{"compound": "GaSc₂N₃", "space_group": "#164", "method": "PET-MAD-S 1.6+D3(BJ) (machine-learned potential)", "mean atomic volume [Å3/atom]": 10.5}
{"compound": "NaYF₄", "space_group": "#166", "system": "2.5 GPa", "method": "GGA-PBE", "mean atomic volume [Å3/atom]": 13.9}
{"compound": "WSe₃", "space_group": "#221", "method": "DFT-LDA", "mean atomic volume [Å3/atom]": 28.5}
{"compound": "Ti₄NbN₅", "space_group": "#166", "method": "GFN1-xTB (tight binding)", "mean atomic volume [Å3/atom]": 8.6}
{"compound": "Ca₂AsH", "space_group": "#187", "system": "6 GPa", "method": "MACE-MPA-0 (machine-learned potential)", "mean atomic volume [Å3/atom]": 25.2}
{"compound": "GaNbO₄", "space_group": "#65", "method": "GGA-PBEsol", "mean atomic volume [Å3/atom]": 10.9, "experiment": "GaNbO4 (C2): volume = 12.59 Å³/atom (diffraction)"}
{"compound": "Pb₂ZrSnO₆", "space_group": "#123", "method": "GGA-PBEsol", "mean atomic volume [Å3/atom]": 13.9}
{"compound": "In2Ga2AlAs5", "space_group": "Cm", "system": "+1% uniaxial strain along [001]", "method": "GGA-PBEsol", "mean atomic volume [Å3/atom]": 24.9}
{"compound": "Ru", "method": "DFT-LDA", "mean atomic volume [Å3/atom]": 13.0, "experiment": "volume = 13.57 Å³/atom (diffraction)"}
{"compound": "cubic GaN", "system": "+0.8% (001) biaxial strain", "method": "MACE-MPA-0 (machine-learned potential)", "mean atomic volume [Å3/atom]": 11.8, "experiment": "unstrained GaN (P63mc): volume = 11.52 Å³/atom (diffraction)"}
{"compound": "CdZn₂S₃", "space_group": "#156", "system": "-2.4% (0001) biaxial strain", "method": "DFT-LDA", "mean atomic volume [Å3/atom]": 19.5}
{"compound": "Co₃PdSi₄", "space_group": "#146", "system": "+1% (10-10) biaxial strain", "method": "GFN1-xTB (tight binding)", "mean atomic volume [Å3/atom]": 12.4}
{"compound": "ordered Sn₀.₅Ge₀.₅", "space_group": "#216", "system": "2 GPa", "method": "DFT-LDA", "mean atomic volume [Å3/atom]": 26.4}
{"compound": "Zn2SSe", "space_group": "R3m", "method": "SevenNet-l3i5 (machine-learned potential)", "mean atomic volume [Å3/atom]": 21.9}
{"compound": "Si2GeN4", "space_group": "P1", "system": "+1% uniaxial strain along [010]", "method": "GFN1-xTB (tight binding)", "mean atomic volume [Å3/atom]": 11.9}
{"compound": "Mg2TiO4", "space_group": "Fd-3m", "system": "at 10 GPa", "method": "GGA-PBEsol", "mean atomic volume [Å3/atom]": 9.9}
{"compound": "Hf₂ZrTiO₈", "space_group": "#121", "system": "[110] axis strained uniaxially by -2%", "method": "PET-OMAD-S (machine-learned potential)", "mean atomic volume [Å3/atom]": 10.8}
{"compound": "MgHf₂Nb", "space_group": "#25", "method": "r²SCAN", "mean atomic volume [Å3/atom]": 20.9}
{"compound": "TaVSe₅", "space_group": "#6", "system": "9 GPa", "method": "DFT-LDA", "mean atomic volume [Å3/atom]": 18.2}
{"compound": "Fe₂PtNi₅", "space_group": "#25", "method": "GGA-PBEsol", "mean atomic volume [Å3/atom]": 11.3}
{"compound": "Sn₂Si₂CGe₃", "space_group": "#38", "system": "[010] axis strained uniaxially by +1.5%", "method": "GFN1-xTB (tight binding)", "mean atomic volume [Å3/atom]": 21.6}
{"compound": "ordered CdS₀.₆Se₀.₄", "space_group": "#160", "system": "8 GPa", "method": "vdW-DF2", "mean atomic volume [Å3/atom]": 25.7}
{"compound": "SbNbC₂", "space_group": "#186", "method": "PBE+D3(BJ)", "mean atomic volume [Å3/atom]": 17.6}
{"compound": "Na2H3CO4F", "space_group": "P21/m", "system": "-2% biaxial strain in the (010) plane", "method": "SevenNet-0 (machine-learned potential)", "mean atomic volume [Å3/atom]": 10.1}
{"compound": "Zr3Hf3N8", "space_group": "R-3m", "method": "WC", "mean atomic volume [Å3/atom]": 13.2}
{"compound": "Mg3PdCu8", "space_group": "P-4m2", "method": "SevenNet-l3i5 (machine-learned potential)", "mean atomic volume [Å3/atom]": 14.0}
{"compound": "Ta₂Nb₂C₂TeS", "space_group": "#25", "system": "[010] axis strained uniaxially by +1%", "method": "PET-MAD-S 1.6 (machine-learned potential)", "mean atomic volume [Å3/atom]": 14.9}
{"compound": "GaAl₂N₂Sb", "space_group": "#156", "method": "PET-OMat-S (machine-learned potential)", "mean atomic volume [Å3/atom]": 16.1}
{"compound": "CoNi₃Al₄", "space_group": "#123", "system": "6 GPa", "method": "SevenNet-0 (machine-learned potential)", "mean atomic volume [Å3/atom]": 11.5}
{"compound": "ordered Ge₀.₂₅Si₀.₇₅", "space_group": "#156", "method": "CHGNet 0.3.0 (machine-learned potential)", "mean atomic volume [Å3/atom]": 21.2}
{"compound": "ordered NiSi₀.₂₅Ge₀.₇₅", "space_group": "#11", "system": "+0.8% (010) biaxial strain", "method": "PET-OMat-S (machine-learned potential)", "mean atomic volume [Å3/atom]": 13.3}
{"compound": "WMo₃S₃Te₅", "space_group": "#6", "system": "4 GPa", "method": "rev-vdW-DF2", "mean atomic volume [Å3/atom]": 21.2}